Computed values

## MnCo2O6 (C2/m, No. 12)
PBE+D3(BJ) results
unit-cell parameter a: 12.08 Å
lattice constant b: 2.841 Å
c lattice constant: 5.534 Å
mass density: 4.790 g/cm^3
mean nearest-neighbour (NN) spacing: 1.882 Å
angle between the a and c axes of the conventional cell: 101.2 degrees

## TaMoS4 (P-6m2, No. 187), I_{S} center (next to 3 Ta), 1 in 16
PBE+D3(BJ) results
unit-cell parameter a: 3.244 Å
c lattice constant: 12.33 Å
average distance from the dopant site to its 3 nearest neighbors: 2.811 Å
lattice volume change on a per-atom basis: 3.693 %

## CoNi3Si8 (Cmmm, No. 65), Ge_{Si} center (next to 2 Co, 2 Ni and 6 Si), 6.25% Ge
PBEsol results
unit-cell parameter a: 7.608 Å
lattice constant b: 10.74 Å
c lattice constant: 3.800 Å
average distance from the dopant site to its 10 nearest neighbors: 2.555 Å
lattice volume change on a per-atom basis: 1.147 %

## AgPd6AuSn4 (P-3m1)
PBE results
unit-cell parameter a: 4.624 Å
c lattice constant: 11.55 Å

## H4NF (P63mc, No. 186), O_{F} center, 12.5% O
LDA results
unit-cell parameter a: 4.349 Å
c lattice constant: 6.976 Å
average distance from the dopant site to its 4 nearest neighbors: 1.537 Å
lattice volume change on a per-atom basis: -0.659 %

## PtNiAg2Al6 (Cm, No. 8), Si_{Al} center (next to 3 Ag, 6 Al, 1 Ni and 1 Pt), 5.56% Si
LDA results
unit-cell parameter a: 12.51 Å
lattice constant b: 4.207 Å
c lattice constant: 7.302 Å
average distance from the dopant site to its 11 nearest neighbors: 2.824 Å
lattice volume change on a per-atom basis: -0.218 %

## rock-salt ScN (Fm-3m)
PBE results
unit-cell parameter a: 4.518 Å
mass density: 4.246 g/cm^3
mean nearest-neighbour (NN) spacing: 2.259 Å
shortest interatomic distance d_min: 2.259 Å
measured: a = 4.505 Å (NaCl type), density = 4.2 g/cm³

## ordered NiS0.5Te0.5 (R3m, No. 160)
PBE+D3(BJ) results
unit-cell parameter a: 3.576 Å
c lattice constant: 17.96 Å
mass density: 6.940 g/cm^3
mean nearest-neighbour (NN) spacing: 2.319 Å
average layer spacing d_avg: 5.986 Å

## FeCl2 (P42/mnm, No. 136)
PBE results
remark: not the ground state
unit-cell parameter a: 5.946 Å
c lattice constant: 3.578 Å
mass density: 3.328 g/cm^3
mean nearest-neighbour (NN) spacing: 2.444 Å
shortest interatomic distance d_min: 2.444 Å
measured: FeCl2 (lawrencite, R-3m): density = 3.16 g/cm³ (specific gravity)

## PbGa2O4 (Ama2, No. 40)
PBEsol results
unit-cell parameter a: 8.554 Å
lattice constant b: 9.362 Å
c lattice constant: 5.250 Å
measured: a = 8.575, b = 9.424, c = 5.22 Å (diffraction, on the paper's own axes)

## Sn2GeSTe2 (P3m1, No. 156), Sb_{Ge} center, 1 in 4
PBE results
unit-cell parameter a: 4.305 Å
c lattice constant: 11.03 Å
average distance from the dopant site to its 6 nearest neighbors: 3.034 Å
lattice volume change on a per-atom basis: 1.601 %

## Ag4In7Bi (Amm2, No. 38), Cd_{In} center (site 2 of 5), 14.3% Cd
r2SCAN results
remark: doubtful: the k-mesh, or the interpolation on it, may be too coarse
unit-cell parameter a: 9.912 Å
lattice constant b: 5.634 Å
c lattice constant: 9.785 Å
average distance from the dopant site to its 15 nearest neighbors: 3.405 Å

## Ba2ZnCdO2Se2 (Pm)
PBE results
remark: doubtful
unit-cell parameter a: 7.211 Å

## tetragonal WSi2 (I4/mmm)
PBEsol results
unit-cell parameter a: 3.202 Å
c lattice constant: 7.818 Å
mass density: 9.945 g/cm^3
mean nearest-neighbour (NN) spacing: 2.596 Å
shortest interatomic distance d_min: 2.589 Å
measured: a = 3.211, c = 7.868 Å (C11), density = 9.86 g/cm³

## Cu3Co3S4Se2 (P3m1)
rVV10 results
unit-cell parameter a: 3.688 Å
c lattice constant: 17.43 Å

## GeCu2O4 (Fddd, No. 70), Sb_{Ge} center, 1 in 4
PBEsol results
unit-cell parameter a: 7.944 Å
lattice constant b: 7.947 Å
c lattice constant: 9.980 Å
average distance from the dopant site to its 4 nearest neighbors: 1.967 Å
lattice volume change on a per-atom basis: 2.769 %

## Ge3Si3N8 (Pm), C substituting for N (site 3 of 8), 1 in 16
PBEsol results
unit-cell parameter a: 7.857 Å
lattice constant b: 3.014 Å
c lattice constant: 7.852 Å
average distance from the dopant site to its 3 nearest neighbors: 1.834 Å
lattice volume change on a per-atom basis: 1.337 %

## ZrSSe (C2/m, No. 12)
r²SCAN+D3(BJ) results
unit-cell parameter a: 13.60 Å
lattice constant b: 3.730 Å
c lattice constant: 6.449 Å

## ordered Mo0.5W0.5Se2 (P-3m1, No. 164)
rev-vdW-DF2 results
unit-cell parameter a: 3.303 Å
c lattice constant: 26.13 Å

## R-Nb2O5 (C2/m), V substituting for Nb, 1 in 8
PBEsol results
unit-cell parameter a: 12.73 Å
lattice constant b: 3.789 Å
c lattice constant: 3.949 Å
average distance from the dopant site to its 6 nearest neighbors: 1.917 Å
lattice volume change on a per-atom basis: -1.830 %

## Ta3CN2 (Cm, No. 8), O_{N} center (site 1 of 2), 1 in 12
PBEsol results
unit-cell parameter a: 7.683 Å
lattice constant b: 2.956 Å
c lattice constant: 5.861 Å
average distance from the dopant site to its 6 nearest neighbors: 2.257 Å
lattice volume change on a per-atom basis: 0.097 %

## CsCl-type MgAu, Pd_{Au} center, 1 in 16
r2SCAN results
unit-cell parameter a: 3.259 Å
average distance from the dopant site to its 8 nearest neighbors: 2.802 Å
lattice volume change on a per-atom basis: -0.690 %

## Zn2SSe (R3m), As substituting for Se, 1 in 7
PBE results
unit-cell parameter a: 3.931 Å
c lattice constant: 19.50 Å
average distance from the dopant site to its 4 nearest neighbors: 2.411 Å
lattice volume change on a per-atom basis: -0.193 %

## MgZn2O3 (P3m1, No. 156)
PBEsol results
unit-cell parameter a: 3.251 Å
c lattice constant: 15.50 Å

## BaHg2Si2Se7 (Pc, No. 7)
PBEsol results
unit-cell parameter a: 7.102 Å
lattice constant b: 7.580 Å
c lattice constant: 14.47 Å

## TaRe (Cmmm, No. 65), Ag_{Re} center, 1 in 16
PBE results
unit-cell parameter a: 3.212 Å
lattice constant b: 4.602 Å
c lattice constant: 4.460 Å
average distance from the dopant site to its 8 nearest neighbors: 2.838 Å
lattice volume change on a per-atom basis: 0.546 %

## Ba2As2Se5 (P21, No. 4)
PBE results
unit-cell parameter a: 9.513 Å
lattice constant b: 12.59 Å
c lattice constant: 10.25 Å
measured: a = 9.476, b = 12.36, c = 10.042 Å (monoclinic Ba2As2Se5 type, single crystal, 293 K, single-crystal XRD, on the paper's own axes)

## MnSb2Se4 (C2/m, No. 12)
rev-vdW-DF2 results
unit-cell parameter a: 13.11 Å
lattice constant b: 3.991 Å
c lattice constant: 15.15 Å
angle between the a and c axes of the conventional cell: 115.6 degrees
measured: a = 13.076, b = 3.965, c = 15.236 Å (single crystal, single-crystal X-ray diffraction, on the paper's own axes)

## ordered MoS1.5Te0.5, free-standing 2D crystal
r2SCAN results
unit-cell parameter a: 3.274 Å
lattice constant b: 11.25 Å
mean nearest-neighbour (NN) spacing: 2.452 Å
vertical distance between the top and bottom atoms: 3.991 Å
mean separation ⟨d⟩ between sulfur and its 3 closest neighbors: 2.409 Å

## In3GaAlSb5 (R3m, No. 160), Hf_{In} center (site 2 of 3), 1 in 12
r2SCAN results
unit-cell parameter a: 4.526 Å
c lattice constant: 55.51 Å
average distance from the dopant site to its 4 nearest neighbors: 2.789 Å
lattice volume change on a per-atom basis: 0.158 %

## Ga3SbS4 (I4/mmm, No. 139)
PBEsol results
unit-cell parameter a: 5.382 Å
c lattice constant: 10.66 Å

## AlBNSb (R3m, No. 160)
PBEsol results
unit-cell parameter a: 3.396 Å
c lattice constant: 17.34 Å
mass density: 4.995 g/cm^3
mean nearest-neighbour (NN) spacing: 1.842 Å
shortest interatomic distance d_min: 1.566 Å